Within r2SCAN, CsRhS₂ (R3m, no. 160) is found to have a calculated E_g^dir of 1.537 eV.
BiInSe2 (R-3m) was studied in r2SCAN, where its ΔE_f equals -0.43 eV atom⁻¹.
ScZr2NbC4 (P-1) was studied in HSE06, where its calculated E_g equals 0.00 eV.
CdZn₃S₄ (I4̄2m, no. 121) was studied in r2SCAN, where its calculated E_g^dir equals 2.306 eV. When Cd0.25Zn0.75S (alloy, P63mc) is measured, the band gap is 3.2 eV (film, optical absorption).
Within HSE06, Cs₂Rb₂HgSb₂ (R3̄m, no. 166) ((0001)-plane biaxial strain: -2%) is found to have an electron effective mass m* of 0.28 mₑ.
CaYLi₂Pb₂ (P3̄m1, no. 164) (cell parameters taken from CaYLi₂Sn₂) was studied in HSE06, where its calculated E_g equals 0.00 eV.
Within r2SCAN+D3(BJ), C₁₀H₂CuF₁₂O₄ (P1̄, no. 2) (at 3 GPa) is found to have a length of lattice vector a of 4.702 angstrom, a length of lattice vector c of 11.03 angstrom, a density of 2.765 g/cm^3, an average nearest-neighbour interatomic distance of 1.297 angstrom, a shortest center-to-vertex distance in the C coordination polyhedron of 1.072 angstrom and a longest C bond length in the first coordination shell of 1.531 angstrom. In the lab, C10H2CuF12O4 (P-1) shows a = 5.53, b = 6.038, c = 11.266 Å (248 K, X-ray diffraction, on the paper's own axes).
CoPd (Pmma, no. 51) ((001)-plane biaxial strain: -1.5%) was studied in LDA, where its total magnetic moment per atom equals 1.09 Bohr magnetons per atom. As measured, unstrained CoPd (phase not stated) has a saturation moment per atom of 1.16 μB.
PtIr₃Ge₂ (P6̄m2, no. 187) was studied in PBEsol, where its ΔE_f equals -0.06 eV atom⁻¹.
Within r2SCAN+D3(BJ), Zr2TiS2Se4 (P3m1) (-2% biaxial strain in the (0001) plane) is found to have a near-Fermi-level density of states (DOS, window half-width ≈ 0.2 eV) of 0.114 states/eV per atom, a strain-induced change in total energy of 8.907 meV/atom and an avg. in-plane stress (+ = tension) of -3.007 GPa.
Ti₃TaRu₃Co (P4mm, no. 99) was studied in PBEsol, where its softest optical mode frequency at q = 0 (negative if unstable) equals 72.78 1/cm.
Within BEEF-vdW, HfSnTe₄ (P3̄m1, no. 164) (at 8 GPa) is found to have an atomic volume of 27.3 A^3/atom.
Within rev-vdW-DF2, CdTe (R-3m) is found to have a density of 6.115 g/cm^3, an average nearest-neighbour interatomic distance of 2.857 angstrom, a length of lattice vector a of 4.639 angstrom, a length of lattice vector c of 20.98 angstrom and a mean Cd-site bond distance (CN = 4) of 2.902 angstrom. When CdTe (F-43m) is measured, the density is 5.84 g/cm³.
CuFe₂Se₄ (C2/m, no. 12) was studied in PET-OMat-S (machine-learned potential), where its atomic volume equals 17.3 A^3/atom.
TiIrCu₄ (F4̄3m, no. 216) (+2.4% biaxial (001) strain at constant perpendicular cell length) was studied in r2SCAN+rVV10+SOC, where its near-Fermi-level density of states (DOS, window half-width ≈ 0.2 eV) equals 0.809 states/eV per atom, its strain-induced change in total energy equals 19.65 meV/atom and its avg. in-plane stress (+ = tension) equals 9.997 GPa.
Within PBEsol, MgTiCuGa (Pmmm, no. 47) (remark: without LO-TO splitting) is found to have a highest Γ-point phonon frequency of 320 1/cm.
MoW₃Te₈ (Pm, no. 6) was studied in HSE06+D3(BJ), where its near-Fermi-level density of states (DOS, window half-width ≈ 0.4 eV) equals 0.154 states/eV per atom.
Pb₇S₂SeTe₄ (R3m, no. 160) was studied in vdW-DF-C09 (remark: doubtful: it includes the strain energy of another functional's geometry), where its ΔE_f equals -0.52 eV atom⁻¹.
BaHfSb2O8 (C2/m) was studied in LDA (remark: doubtful), where its m_h* (harmonic average over directions) equals 3.416 mₑ.
Within HSE06, NiPt₂AgAl₄ (Pmmm, no. 47) is found to have a near-Fermi-level density of states (DOS, window half-width ≈ 0.2 eV) of 0.247 states/eV per atom.
ZrMn₆AlIn₃Sn₂ (P6̄m2, no. 187) ((0001)-layered antiferromagnetic order) was studied in MS-PBEl (remark: doubtful: it includes the strain energy of another functional's geometry), where its E − E_FM (FM-initialized reference) equals 20.70 meV per Mn atom.
FeNiTi₂O₆ (R3, no. 146) was studied in PBEsol, where its reflectance R at λ = 589 nm equals 29.25 %, its 589 nm refractive index equals 3.235, its extinction coefficient κ (λ = 589 nm) equals 0.596, its 193 nm refractive index equals 1.679 and its extinction coefficient κ (λ = 193 nm) equals 1.206.
Within r2SCAN, Mn2Pd8Ga (C2/m) (remark: not the ground state) is found to have a near-Fermi-level density of states (DOS, window half-width ≈ 0.4 eV) of 0.518 states/eV per atom, a spin polarization around the Fermi energy of -3.00 % and a largest local magnetic moment (spin contribution) of 4.007 μ_B.
C₁₄H₂₄Ge₂ (C2/m, no. 12) was studied in LDA (remark: doubtful: it includes the strain energy of another functional's geometry), where its ΔE_f equals -0.03 eV atom⁻¹.